DFT results

At the hybrid DFT (HSE06) level, ordered ScBiSe<sub>2</sub>Te<sub>0.5</sub>S<sub>0.5</sub> (C2/m, no. 12) (remark: doubtful: it includes the strain energy of another functional's geometry) shows an enthalpy of mixing ΔH<sub>mix</sub> from the C2/m end members Bi<sub>4</sub>Se<sub>4</sub>TeS and Sc<sub>4</sub>Se<sub>4</sub>TeS of 25.23 meV/atom.
At the DFT (r2SCAN) level, a Hf<sub>2</sub>B<sub>3</sub>(100) slab (Cmcm, no. 63) (film thickness 6.9 Å) shows a density of states N(E) averaged over approximately E<sub>F</sub> ± 0.2 eV of 0.511 states/eV per atom.
At the DFT (r2SCAN) level, YSc2WHf3N8 (C2/m) shows a density of states N(E) averaged over approximately E<sub>F</sub> ± 0.4 eV of 0.293 states/eV per atom and an enthalpy of mixing ΔH<sub>mix</sub> from the R-3m end members Sc<sub>3</sub>WHf<sub>3</sub>N<sub>8</sub> and Y<sub>3</sub>WHf<sub>3</sub>N<sub>8</sub> of 16.90 meV/atom.
At the DFT (r2SCAN) level, a Ca<sub>5</sub>Pt<sub>2</sub>(001) slab (C2/c, no. 15) (film thickness 11.2 Å) shows a nearest-neighbor distance averaged over all atoms of 2.862 Å, a separation of the film's two opposite outermost atomic planes of 10.10 Å and a shortest nearest-neighbor distance of 2.721 Å.
According to DFT (r2SCAN), V<sub>Au</sub><sup>0</sup> (next to 1 Au, 12 Ni and 3 Sc) in ScNi<sub>8</sub>Au<sub>3</sub> (R3m, no. 160) (36-atom supercell) has an avg. 1NN radial relaxation around the defect (+ outward, − inward) of -0.030 Å and a maximum host-atom displacement Δr<sub>max</sub> of 0.206 Å.
At the DFT (PBEsol) level, Cl<sub>O</sub> (site 2 of 2) in trirutile Ta<sub>2</sub>VO<sub>6</sub> (1 of 24 replaced) (remark: not the ground state) shows a net magnetic moment of the simulation cell (spin only) of 11 μ_B and a highest spin moment of any atom of 1.965 μ_B.
At the r2SCAN-L level, Nb2Rh (I4/mcm) shows a density of states N(E) averaged over approximately E<sub>F</sub> ± 0.2 eV of 0.840 states/eV per atom.
At the optB88-vdW level, K substituting for Ti in tetragonal SrTiO3 (I4/mcm) (1 in 8) shows a net magnetic moment of the simulation cell (spin only) of 2.997 μ_B and a highest spin moment of any atom of 0.357 μ_B.
At the r2SCAN+D3(BJ) level, ordered ZrS<sub>1.5</sub>Te<sub>0.5</sub> (C2/m, no. 12) shows an a of 14.13 Å, a lattice constant b of 3.748 Å and a lattice constant c of 12.96 Å.
According to r2SCAN+SOC, ScHfPt<sub>4</sub>Si<sub>2</sub> (Amm2, no. 38) has a formation enthalpy of -1.14 eV atom⁻¹.
According to DFT (PBEsol), a MoGeSi(100) slab (P4/nmm, no. 129) (film thickness 5.1 Å) has a work function Φ of 4.59 eV.
At the DFT (PBEsol) level, Ta<sub>2</sub>RuCoSi<sub>2</sub> (R-3m, no. 166) shows a density of states N(E) averaged over approximately E<sub>F</sub> ± 0.4 eV of 0.700 states/eV per atom.
At the hybrid DFT (HSE06) level, a VIrGa(10-10) slab (P-62m, no. 189) (film thickness 6.2 Å) shows a spin polarization near the Fermi level of 2.21 % and a highest spin moment of any atom of 2.140 μ_B.
According to r2SCAN+SOC, a Pt<sub>4</sub>Cu<sub>5</sub>(001) slab (I4/mmm, no. 139) (film thickness 5.7 Å) has a work function Φ of 5.23 eV.
At the optB88-vdW level, Cs2TcFCl5 (I4mm) (remark: doubtful: the average over energy may be far from the value at the Fermi level itself, and can even change the other way) shows a density of states N(E) averaged over approximately E<sub>F</sub> ± 0.4 eV of 0.906 states/eV per atom.
According to DFT (PBEsol), ordered Mg<sub>0.4</sub>Hg<sub>0.6</sub>S<sub>0.2</sub>Se<sub>0.8</sub> (Cm, no. 8) has a R(589 nm) of 27.80 %, a 589 nm refractive index of 3.084, an imaginary refractive index (589 nm) of 0.637, a 193 nm refractive index of 2.153 and an imaginary refractive index (193 nm) of 1.638.
According to hybrid DFT (HSE06), Ga<sub>Sn</sub> in Sn<sub>2</sub>Nb<sub>2</sub>O<sub>7</sub> (C2/m, no. 12) (dopant: Ga, 12.5%) has a computed max. energy gap near E<sub>F</sub> of 1.670 eV, a computed highest occupied to lowest unoccupied eigenvalue gap of 1.670 eV and a net magnetic moment of the simulation cell (spin only) of 1 μ_B. In experiments on undoped Sn2Nb2O7 (Fd-3m), the band gap is 2.3 eV (powder, diffuse reflectance absorption edge).
At the hybrid DFT (HSE06) level, In<sub>Si</sub> in reidite (ZrSiO<sub>4</sub>) (1 of 10 replaced) (remark: doubtful: it includes the strain energy of another functional's geometry) shows a substitution energy of 7.51 eV.
According to SG4, Te<sub>S</sub><sup>0</sup> in ordered MgS<sub>0.5</sub>Te<sub>0.5</sub> (I-42d, no. 122) (32-atom supercell) has a computed max. energy gap near E<sub>F</sub> of 2.177 eV and a computed highest occupied to lowest unoccupied eigenvalue gap of 2.177 eV.
According to HISS, an Ir<sub>2</sub>Rh(001) slab (Immm, no. 71) (film thickness 16.2 Å) has a computed bandgap of 0.00 eV.
At the r2SCANh level, Bi<sub>Sb</sub> in Ga<sub>4</sub>GeSb<sub>2</sub>Te (I-42m, no. 121) (1 of 10 replaced) shows a computed max. energy gap near E<sub>F</sub> of 0.938 eV and a computed highest occupied to lowest unoccupied eigenvalue gap of 0.938 eV.
At the hybrid DFT (HSE06) level, a Cs<sub>2</sub>Cd<sub>2</sub>SPo<sub>2</sub>(010) slab (C2/m, no. 12) (film thickness 7.1 Å) shows an IP of 4.75 eV.
According to DFT (PBEsol), FrAgS (Cmcm, no. 63) has a V/N of 34.3 Å³ per atom.
According to DFT (PBEsol), V<sub>Mn</sub><sup>0</sup> in Mn<sub>2</sub>AgSnSe<sub>4</sub> (I-42m, no. 121) (32-atom supercell) has a density of states N(E) averaged over approximately E<sub>F</sub> ± 0.4 eV of 0.304 states/eV per atom, a spin polarization near the Fermi level of -9.51 %, a net magnetic moment of the simulation cell (spin only) of 3.693 μ_B and a highest spin moment of any atom of 4.071 μ_B.